Simulation summary

formula, symmetry, system, theory, volume [Å³/atom], measured
Pb4PSbBr2, P2/m, -, PBEsol, 30.5, -
CrIr3, P63/mmc, +1.5% uniaxial strain along [0001], PBEsol, 13.5, -
Hf3Sb2, R-3m, -, r2SCAN, 24.1, -
Hf2SSe3, P3m1, -, PET-OMat-S+D3(BJ) (machine-learned potential), 23.6, -
SnSrO3, Imma, (100)-plane biaxial strain: -2%, HSE06, 12.9, unstrained SnSrO3 (Pnma): volume = 13.13 Å³/atom (diffraction)
Au5In2, Cccm, -, r2SCAN+rVV10, 18.8, -
In2Cu5ZnCa4, Amm2, -, PBEsol, 19.0, -
InTe-II, -, uniaxial [110] strain of +1%, PBEsol, 29.3, unstrained InTe (Fm-3m): volume = 29.22 Å³/atom (diffraction)
ZrPt2S6, C2/m, -1% uniaxial strain along [010], r2SCAN+D3(BJ), 20.0, -
Zn2Ge2PAs3, C2, -, SevenNet-l3i5 (machine-learned potential), 22.7, -
Pb2SSe, P4/mmm, -, PET-OMat-S (machine-learned potential), 28.6, -
Be2Cd6Se5Te3, P3m1, -, r2SCAN, 28.2, -